[HSE06@PBE] ordered Ga0.5Al0.5N in Pmn21, +0.8% (001) biaxial strain: theoretical Eg = 4.0 eV
[DFT-LDA] Ta3AlC2 in P63/mmc: theoretical Eg = 0.0 eV
[vdW-DF-cx] Br6ScV in P-31m, fixed ScVCl6 cell: theoretical Eg = 0.0 eV
[PBE0@PBE] palmierite-type O8P2Sr3: theoretical Eg = 8.6 eV
[DFT (PBE)] PbCl2 (lead(II) chloride), 2D sheet: theoretical Eg = 3.1 eV
[HSE06@PBE] SrSnS3 in Pnma: theoretical Eg = 1.4 eV
[DFT (PBE)] N4NbTa2Ti in P2/m, 3 GPa: theoretical Eg = 0.0 eV
[optB88-vdW] HfMoO5 in I4mm, fixed WMoO5 cell: theoretical Eg = 1.0 eV
[revPBE] AgCoSi2 in Pmc21, -3% (100) biaxial strain: theoretical Eg = 0.0 eV
[LDA (VWN)] BaWO3 in Pm-3m: theoretical Eg = 0.0 eV
[HSE06 hybrid DFT] AgK2Sb in Cmcm: theoretical Eg = 1.7 eV
[DFT (PBEsol)] InN7Sc6 in R-3m: theoretical Eg = 0.2 eV
[HSE06@PBE] ordered W0.75Mo0.25SSe in Pm: theoretical Eg = 1.2 eV
[DFT (PBEsol)] ordered Mg0.5Zn0.5O in Fd-3m: theoretical Eg = 2.6 eV [experiment: Mg0.5Zn0.5O (alloy): band gap 4.5 eV (film)]
[GW (G0W0@PBE)] ordered Hf0.5Ti0.5O2 in I-4m2: theoretical Eg = 4.1 eV [experiment: Hf0.5Ti0.5O2 (orthorhombic, Pbcn): optical gap 3.42 eV (film, as deposited, indirect allowed transition, XPS Hf:Ti 0.48:0.52, optical absorption)]
[RPBE] ordered Cd0.5Hg0.5S in P-4m2: theoretical Eg = 0.4 eV
[r2SCAN meta-GGA] BaHfNbO6Sr in Pmmm: theoretical Eg = 0.0 eV
[GLLB-SC] ordered In0.5Ga0.25Al0.25P in P-4m2, +1% (001) biaxial strain: theoretical Eg = 2.3 eV [experiment: unstrained In0.5Ga0.25Al0.25P (alloy, F-43m): band gap 2.25 eV (disordered alloy, at direct-indirect crossover composition)]
[DFT-LDA] ordered W0.5Mo0.5Se2 in P-6m2: theoretical Eg = 0.8 eV [experiment: W0.5Mo0.5Se2 (monolayer, P63/mmc): optical gap 1.57 eV (monolayer, 300 K, photoluminescence)]
[GW (G0W0@PBE)] hexagonal lanthana: theoretical Eg = 5.7 eV [experiment: band gap 6.0 eV (approximate)]
[GFN1-xTB (tight binding)] AlB3N4 in Imm2, 1.5 GPa (remark: doubtful: it relaxed to a cell whose proportions differ from the given one's by over 8%): theoretical Eg = 1.6 eV
[vdW-DF-C09] YTe3 (yttrium tritelluride) in Cmcm: theoretical Eg = 0.0 eV
[HSE06@PBE] Li3As in Fm-3m: theoretical Eg = 1.8 eV
[rev-vdW-DF2] ordered W0.5Mo0.5PBr in P-6m2: theoretical Eg = 0.0 eV